DFT results

double perovskite IrCaBa$_2$O$_6$ by SevenNet-0 (machine-learned potential) → formation energy from the elements -2.16 eV/atom
Sn$_2$Pd$_3$Ni$_3$ (Pmm2), same cell size and shape as Ni$_3$Cu$_3$Sn$_2$ by PBE → theoretical E$_{gap}$ 0.00 eV
ordered Mg$_{0.5}$Zn$_{0.5}$O (P4/mmm), under uniaxial strain of +3% in the [110] direction, other dimensions fixed by PBEsol → theoretical E$_{gap}$ 1.31 eV [measured: Mg0.5Zn0.5O (alloy): band gap 4.5 eV (film, metastable solid solution)]
orthorhombic calcium dibromide by PBE+D3(BJ) (remark: without LO-TO splitting) → highest phonon wavenumber at q = 0 (without LO–TO splitting) 213 cm^-1
CdCa$_3$O$_4$ (Cmmm), under uniaxial strain of -1.5% in the [100] direction, other dimensions fixed by PBEsol (remark: without LO-TO splitting) → highest phonon wavenumber at q = 0 (without LO–TO splitting) 476 cm^-1
TiGeO4 (Cmmm) by MACE-MPA-0 (machine-learned potential) → Hill shear modulus 111.4 GPa, Hill Young's modulus E$_H$ 279.2 GPa
Nb$_2$ScKO$_6$ (Amm2) by MACE-MPA-0 (machine-learned potential) → formation energy from the elements -2.64 eV/atom
BiNa$_3$Se$_4$ (I$\bar{4}$3m) by PBEsol → density ρ 4.803 g/cc, mean nearest-neighbour distance 2.780 Å, a-axis lattice constant 7.432 Å, average nearest-neighbor distance at the 4-coordinate Bi site 2.607 Å
CoZr$_2$Ge$_4$ (Cmcm) by PBE → formation energy from the elements -0.58 eV/atom
beta-antimony dioxide by SCAN → theoretical E$_{gap}$ 2.63 eV [measured: SbO2 (Pna21): band gap 3.26 eV (powder, UV-vis absorption at room temperature)]
Nb2WMoS8 (Pmm2) by GFN1-xTB (tight binding) (remark: doubtful: it relaxed to a cell whose proportions differ from the given one's by over 8%) → bulk elastic modulus 55 GPa
ordered Ga$_{0.5}$Al$_{0.5}$N (P3m1), under uniaxial strain of +2% in the [11$\bar{2}$0] direction by GW (G0W0 from PBEsol) → theoretical E$_{gap}$ 4.17 eV
indium(II) telluride (P$\bar{6}$m2) by r²SCAN+D3(BJ) → volume per atom 35.9 Å3/atom [measured: InTe (Fm-3m): volume 29.22 Å³/atom (diffraction)]
ordered Hf$_{0.75}$Ti$_{0.25}$O$_2$ (I$\bar{4}$2m) by PBEsol (remark: doubtful: it includes the strain energy of another functional's geometry) → formation energy from the elements -3.53 eV/atom
ZrNb3Si2Ge2 (Pmm2) by r2SCAN → average DOS within approximately ±0.2 eV of the Fermi level 0.452 states/eV per atom
ordered Ta$_{0.5}$Nb$_{0.5}$P (P$\bar{6}$) by PBEsol → average DOS within approximately ±0.4 eV of the Fermi level 0.391 states/eV per atom